First-principles data

In2Ga2NP2As [Pmm2] was studied in r2SCAN meta-GGA, where its V/N equals 20.7 Å³ per atom.

zirconium disilicide [Cmcm] was studied in r2SCAN meta-GGA, where its maximum first-shell bond length around zirconium equals 2.981 Å.

Cs2Ni2CoS4 [Fmmm] was studied in MACE-MPA-0 (machine-learned potential) (remark: doubtful: it relaxed to a cell whose proportions differ from the given one's by over 8%), where its incompressibility equals 22 GPa.

Within r2SCAN meta-GGA, Cd4MgS4Se [R3m] (+1.6% biaxial strain in the (11-20) plane) is found to have an E_strained − E_unstrained of 3.632 meV per atom and an average in-plane normal stress (+ tensile, − compressive) of 1.429 GPa.

Th2N2Se [P-3m1] (+2% uniaxial strain along [1-100]) was studied in HISS+SOC, where its calculated band gap equals 2.77 eV.

cubic BaFeO3 [Pm-3m] was studied in BLYP, where its density of states N(E) averaged over approximately EF ± 0.2 eV equals 0.239 states/eV per atom, its near-EF spin polarization equals -6.78 % and its highest spin magnetic moment among all atomic sites equals 3.088 μB.

Within vdW-DF2, CuNO3 [R-3c] is found to have an elastic stiffness coefficient c13 of 41.34 GPa, an elastic stiffness coefficient c33 of 75.05 GPa, an elastic stiffness coefficient c44 of 13.47 GPa, a Poisson's ratio from the Hill-averaged bulk and shear moduli of 0.368, a polycrystalline P-wave velocity of 4.758 km s⁻¹ and a shear sound speed (polycrystalline) of 2.173 km s⁻¹.

GeO2 [Pna21] was studied in r2SCAN meta-GGA (remark: without LO-TO splitting), where its ω_max(Γ) equals 951 1/cm. In experiments on GeO2 (rutile-type, P42/mnm), the highest zone-centre phonon is 873 cm⁻¹ (300 K, micro-Raman spectroscopy).

Within AK13, Na2TlPSe4 [I-42m] (at 4 GPa) is found to have a calculated band gap of 2.62 eV.

ordered Cd0.75Zn0.25S0.25Te0.75 [Amm2] was studied in r2SCAN meta-GGA, where its a equals 4.409 Å, its cell parameter along the b axis equals 8.949 Å, its unit-cell edge length c equals 12.54 Å, its ρ equals 5.487 g/cc, its average nearest-neighbor distance ⟨dNN⟩ equals 2.648 Å and its Cd–neighbour distance averaged over the 4 closest atoms equals 2.765 Å.

Within DFT (PBEsol), In5N2As3 [Imm2] is found to have a heat of formation of 0.01 eV per atom.

SrZn2Cl6 [C2/m] was studied in r2SCAN+D4, where its calculated band gap equals 5.03 eV.

Within HSE06 hybrid DFT, Sn5S2Se2Te [R3m] (-1.2% biaxial strain in the (10-10) plane) is found to have a V/N of 27.2 Å³ per atom.

Y2TiNbSi2 [P-4m2] was studied in r2SCAN meta-GGA, where its near-EF spin polarization equals 41.36 % and its highest spin magnetic moment among all atomic sites equals 0.188 μB.

tantalum(IV) carbide [Cmcm] (on the lattice of TaB) was studied in HSE06 hybrid DFT (remark: without LO-TO splitting), where its ω_max(Γ) equals 613 1/cm.

Y3Co2Zn [P4/mmm] was studied in r2SCAN meta-GGA, where its calculated band gap equals 0.00 eV.

Within HSE06 hybrid DFT, scheelite-type scandium orthovanadate is found to have a V/N of 10.4 Å³ per atom. Experimentally, ScVO4 (I41/amd) has a volume of 11.79 Å³/atom (296 K, diffraction).

Within r2SCAN meta-GGA, LiYC [F-43m] is found to have a calculated lowest direct bandgap of 1.062 eV.

LuAl [Pm-3m] (-0.8% uniaxial strain along [001]) was studied in DFT (PBEsol), where its calculated band gap equals 0.00 eV.

TiWMoSi6 [Fmm2] was studied in vdW-DF-cx (remark: doubtful: it includes the strain energy of another functional's geometry), where its heat of formation equals -0.47 eV per atom.

Within DFT (PBEsol), Ru2Si [Fm-3m] is found to have a V/N of 14.4 Å³ per atom.

9R perovskite barium metasilicate (+2.4% biaxial strain in the (11-20) plane) was studied in DFT (PBEsol) (remark: without LO-TO splitting), where its ω_max(Γ) equals 757 1/cm.

SrSnSO6 [P312] was studied in r2SCAN meta-GGA (remark: without LO-TO splitting), where its ω_max(Γ) equals 748 1/cm.

Hg3Se2Te [Pmm2] was studied in PET-OMat-S (machine-learned potential), where its heat of formation equals -0.18 eV per atom.